First-principles data

compound  symmetry  system  method  remark  result  experimental value
O1-NiO2  P-3m1, no. 164  Sc_Ni, 1 in 9  HSE06+D3(BJ)  -  calculated widest gap in the density of states around E_F 1.478 eV; calculated HOMO-LUMO energy gap ΔE_HL 0.000 eV; net spin magnetic moment per cell 1 Bohr magnetons; largest on-site spin moment 0.163 Bohr magnetons  -
ordered Cs2S0.5Se0.5  R-3m, no. 166  neutral V_S, 24-atom cell  DFT (LDA)  -  calculated widest gap in the density of states around E_F 1.165 eV  -
Cd5Hg2S6Se  Imm2, no. 44  -  DFT-PBEsol  -  calculated widest gap in the density of states around E_F 0.249 eV; calculated HOMO-LUMO energy gap ΔE_HL 0.249 eV  -
monoclinic Cu2SiS3  -  vanadium on the Si site, 1 in 6  DFT-HSE06  -  calculated widest gap in the density of states around E_F 0.956 eV; calculated HOMO-LUMO energy gap ΔE_HL 0.704 eV; net spin magnetic moment per cell 1 Bohr magnetons; largest on-site spin moment 1.317 Bohr magnetons  undoped Cu2SiS3 (Cc): band gap 2.56 eV (powder)
trigonal Se  P3121  -  HSE06+D3(BJ)  -  calculated widest gap in the density of states around E_F 1.517 eV; calculated HOMO-LUMO energy gap ΔE_HL 1.517 eV  band gap 1.74 eV (hexagonal, 300 K, direct)
K2CrOF5  C2/c  neutral K vacancy, 36-atom cell  HSE03  doubtful: the run may have ended in a false, metastable or unconverged electronic or spin state  calculated widest gap in the density of states around E_F 2.755 eV; calculated HOMO-LUMO energy gap ΔE_HL 0.000 eV; largest on-site spin moment 0.972 Bohr magnetons  -
Ac2O3  P-3m1, no. 164  -  DFT-HSE06  -  calculated widest gap in the density of states around E_F 4.982 eV; calculated HOMO-LUMO energy gap ΔE_HL 4.982 eV  -
1T-TiS2  P-3m1, no. 164  Ca_Ti, 1 in 9  DFT-HSE06  -  calculated widest gap in the density of states around E_F 0.832 eV; calculated HOMO-LUMO energy gap ΔE_HL 0.000 eV  undoped TiS2 (C6 (CdI2 type), P-3m1): optical gap 0.7 eV (298 K, near-stoichiometric, slightly Ti-rich)
wurtzite ZnS  -  -  LAK  -  calculated widest gap in the density of states around E_F 3.284 eV; calculated HOMO-LUMO energy gap ΔE_HL 3.284 eV  band gap 3.91 eV (2H, 2 K, gap at Gamma)
ZnMoO4  P21/c, no. 14  Cr_Mo, 1 in 4  PBEsol+U  -  calculated widest gap in the density of states around E_F 3.158 eV; calculated HOMO-LUMO energy gap ΔE_HL 3.158 eV  undoped ZnMoO4 (wolframite, P2/c): band gap 3.22 eV
minium (Pb3O4)  -  -  CAM-B3LYP  -  calculated widest gap in the density of states around E_F 5.222 eV; calculated HOMO-LUMO energy gap ΔE_HL 5.222 eV  band gap 2.25 eV (red lead)
RbAgZnSe2  C2/m  In substituting for Zn, 1 in 6  optB86b-vdW  -  calculated widest gap in the density of states around E_F 1.049 eV; calculated HOMO-LUMO energy gap ΔE_HL 0.000 eV  -
MgAgGaSe3  Cm, no. 8  I_Se (next to 1 Ag, 2 Ga and 1 Mg), 5.56% I  DFT-HSE06  -  calculated widest gap in the density of states around E_F 1.141 eV; calculated HOMO-LUMO energy gap ΔE_HL 0.000 eV  -
Li6S2Se  C2/m, no. 12  O_S, 1 in 8  DFT-HSE06  -  calculated widest gap in the density of states around E_F 3.995 eV; calculated HOMO-LUMO energy gap ΔE_HL 3.995 eV  -
SrAl2Te4  Cccm, no. 66  -  revM06  -  calculated widest gap in the density of states around E_F 3.698 eV; calculated HOMO-LUMO energy gap ΔE_HL 3.698 eV  -
SnGeSi6  Amm2  neutral Ge-on-Si antisite (next to 2 Ge and 2 Si), 64-atom cell  HISS  -  calculated widest gap in the density of states around E_F 0.885 eV; calculated HOMO-LUMO energy gap ΔE_HL 0.885 eV  -
Na2Ca2C3O9  Amm2  -  r2SCAN0  -  calculated widest gap in the density of states around E_F 7.699 eV; calculated HOMO-LUMO energy gap ΔE_HL 7.699 eV  optical gap 6.05 eV (powder, UV cutoff edge in diffuse reflectance)
Ag2VAsO6  P-1, no. 2  -  B3LYP  -  calculated widest gap in the density of states around E_F 3.189 eV; calculated HOMO-LUMO energy gap ΔE_HL 3.189 eV  -
ordered NiSe0.5S1.5  -  neutral V_Ni (next to 6 S) in a sheet, 36-atom cell  DFT-HSE06  -  calculated widest gap in the density of states around E_F 0.775 eV; calculated HOMO-LUMO energy gap ΔE_HL 0.775 eV  -
Cd2AlBiO6  R3, no. 146  Zn_Cd (site 2 of 2), 1 in 8  DD-r2SCANH  doubtful  calculated widest gap in the density of states around E_F 2.853 eV  -
Al3BP2As2  Pmm2, no. 25  Sn_Al (next to 4 As), 1 in 12  r2SCAN+D3(BJ)-ATM  -  calculated widest gap in the density of states around E_F 0.966 eV; calculated HOMO-LUMO energy gap ΔE_HL 0.000 eV  -
CdSiSb2  I-42d, no. 122  Ga_Si, 1 in 8  DFT-HSE06  -  calculated widest gap in the density of states around E_F 0.824 eV; calculated HOMO-LUMO energy gap ΔE_HL 0.000 eV  -
Ca2AsH  Cmcm, no. 63  -  B3LYP+SOC  -  calculated widest gap in the density of states around E_F 2.240 eV; calculated HOMO-LUMO energy gap ΔE_HL 2.240 eV  -
ordered Ga0.625Al0.375P  Pmm2, no. 25  neutral V_P (site 2 of 5), 32-atom cell  DFT-HSE06  doubtful  calculated widest gap in the density of states around E_F 0.870 eV; net spin magnetic moment per cell 0.500 Bohr magnetons; largest on-site spin moment 0.072 Bohr magnetons  -